Simulation summary

[DFT-PBEsol] TiNb6In (space group Amm2), at 3 GPa: average DOS within approximately ±0.2 eV of the Fermi level = 0.907 states/eV per atom
[DFT-HSE06] Be₈CoIrAl₂ (space group P4̄m2) (remark: doubtful: the k-points may have missed a band edge, or a crossing of bands): calculated bandgap = 0.7 eV
[r2SCAN+SOC] ZrScZn4 (space group P63mc), on the lattice of ScAgZn4: calculated bandgap = 0.0 eV
[BEEF-vdW] VWZn (space group P3m1): average DOS within approximately ±0.2 eV of the Fermi level = 0.810 states/eV per atom, avg. Fermi velocity vF = 2.867 10⁵ m/s
[TM] SiO₂ (space group P6₃22), -3% uniaxial strain along [1-100] (remark: doubtful: the cells may differ in a second way, such as a distortion that only some of them made, so their differences needn't come from the stated change): hole conductivity effective mass (directional harmonic mean) = 1.952 m_0
[DFT-HSE06] LuLi6Se8 (space group Fm-3m): atomic volume = 30 Å3/atom
[rev-vdW-DF2] Ge₃Se₂S (space group Amm2) (remark: without LO-TO splitting): highest optical phonon frequency at Γ = 271 cm⁻¹
[HSE12] Cr₃C₂ (space group Cmcm), +1.2% uniaxial strain along [010]: atomic volume = 9 Å3/atom [experiment: unstrained Cr3C2 (Pnma): volume = 9.02 Å³/atom (diffraction)]
[rev-vdW-DF2] cubic LaFeO3 (space group Pm-3m): average DOS within approximately ±0.2 eV of the Fermi level = 0.544 states/eV per atom, spin polarisation of the electronic states near the Fermi level = -67.66 %, maximum local spin moment = 2.365 μ_B [experiment: LaFeO3 (Pnma): ordered moment = 4 μB (for Fe, 290 K, neutron powder diffraction)]
[HSEsol] TlAlPo₂ (space group I4/mcm), +3% biaxial strain in the (001) plane: absorption edge at α = 10 μm⁻¹ = 1.820 eV, R(589 nm) = 36.62 %, refractive index at 589 nm = 3.938, k at 589 nm = 0.684, refractive index at 193 nm = 1.279, k at 193 nm = 2.282
[DFT-PBEsol] Nb₃C₂N (space group Immm): atomic volume = 11 Å3/atom
[TM] Nb₂Cr₃Mo₄ (space group P3̄m1): calculated bandgap = 0.0 eV